First-principles data

CoNb4 (Ibam, no. 72)
functional: DFT (r2SCAN)
volume: 16.8 Å³ per atom

Ti4CoNiAl5 (Pm)
functional: DFT-PBEsol
volume: 15.1 Å³ per atom

Sn4CaSe5 (R-3m, no. 166)
functional: BEEF-vdW
volume: 28.7 Å³ per atom

8H-SiC
functional: DFT (r2SCAN)
volume: 10.3 Å³ per atom
measured: volume = 10.34 Å³/atom (8-layer polytype, diffraction)

SrNbNO2 (P4mm)
functional: vdW-DF
volume: 15.0 Å³ per atom

GdAu3Pb6 (Cmcm)
functional: PBE+U
volume: 28.7 Å³ per atom

MoVNb2 (P4/mmm, no. 123)
functional: HSE12s
volume: 15.9 Å³ per atom

Ru2NiSnSi2 (P4/mmm)
functional: rMS-RPBEl
volume: 13.5 Å³ per atom

Ag5FBr4 (I4/mmm, no. 139)
functional: GFN1-xTB (tight binding)
volume: 24.6 Å³ per atom

In4PAsSb2 (Aem2, no. 39), 1 GPa
functional: DFT-PBEsol
volume: 29.9 Å³ per atom

In4Ge4Te3S (Pm, no. 6)
functional: rev-vdW-DF2
volume: 30.4 Å³ per atom

TaSb (P213, no. 198)
functional: PET-OMat-S (machine-learned potential)
volume: 20.2 Å³ per atom

Zn2Ag2Sr3P4 (P-3m1, no. 164), -2.4% isotropic strain within the (10-10) plane
functional: DFT (r2SCAN)
volume: 21.5 Å³ per atom

NpF3 (P63/m, no. 176)
functional: HISS
volume: 16.2 Å³ per atom

Sr2Si3 (Cmcm, no. 63), +2.4% isotropic strain within the (001) plane
functional: PET-OMat-S (machine-learned potential)
volume: 25.5 Å³ per atom

Pd6SbTe2 (I4mm, no. 107), 2.5 GPa
functional: hybrid DFT (HSE06)
volume: 18.6 Å³ per atom

WCrSi4C6 (P3m1), +2.4% biaxial strain in the (0001) plane
functional: DFT (r2SCAN)
volume: 11.4 Å³ per atom

Ag2Cs4PAs (Amm2, no. 38), -1.6% isotropic strain within the (100) plane
functional: hybrid DFT (HSE06)
volume: 36.1 Å³ per atom

SnCd5SeTe5 (Pm)
functional: DFT (r2SCAN)
volume: 32.3 Å³ per atom

AgCo3Ti8 (P4/mmm, no. 123)
functional: PET-OMat-S (machine-learned potential)
volume: 15.1 Å³ per atom

Pd7Ge (Fm-3m, no. 225), -1.2% isotropic strain within the (001) plane
functional: optPBE-vdW
volume: 15.3 Å³ per atom

CdCa2AsSb (Cmc21, no. 36)
functional: PET-OMat-S (machine-learned potential)
volume: 28.4 Å³ per atom

Ni2Fe2Co3Mn (P-4m2, no. 115)
functional: DFT (LDA)
remark: not the ground state; doubtful
volume: 10.1 Å³ per atom

KMgBiI6 (P312)
functional: r2SCAN+rVV10
volume: 42.5 Å³ per atom